DFT results

According to PBE+D3(BJ), a 2D sheet of tetradymite-type Bi2Se2Te (3 layers thick) has a theoretical VBM–CBM gap of 0.65 eV. Experiment gives bulk Bi2Se2Te (alloy, R-3m) a band gap of 0.25 eV (ARPES at 10-80 K).
At the DFT (PBEsol) level, In2AlP2As in Cm shows a theoretical VBM–CBM gap of 0.92 eV.
At the hybrid DFT (HSE06) level, Al4As5Ga (100) in #82 (film thickness 9.0 Å) shows a theoretical VBM–CBM gap of 1.07 eV.
At the r2SCAN+D3(BJ) level, Hf2S4Te2Zr in #12 shows a theoretical VBM–CBM gap of 0.61 eV.
At the DFT (LDA) level, a 2D sheet of Ga6SeTe5 shows a theoretical VBM–CBM gap of 1.55 eV.
At the DFT (PBE) level, Al5Mo (10-10) in #182 (film thickness 12.7 Å) shows a theoretical VBM–CBM gap of 0.00 eV.
At the DFT (PBE) level, HfO4Sn in #14 shows a theoretical VBM–CBM gap of 2.50 eV.
At the r2SCAN+D3(BJ)-ATM level, LaTe in #139 shows a theoretical VBM–CBM gap of 0.00 eV. In experiments on LaTe (NaCl type, Fm-3m), the band gap is 0 eV (a metal, no gap).
At the HSE06@PBE level, Ge5STe4 in Cm shows a theoretical VBM–CBM gap of 0.59 eV.
At the HSEsol level, HfZrCl8 in P2 shows a theoretical VBM–CBM gap of 4.83 eV.
According to DFT (PBEsol), the (110) surface of MgCuSn in F-43m (10.9 Å film) has a theoretical VBM–CBM gap of 0.00 eV.
At the PBE0@PBE level, BrCdI3Sn in #8 shows a theoretical VBM–CBM gap of 3.05 eV.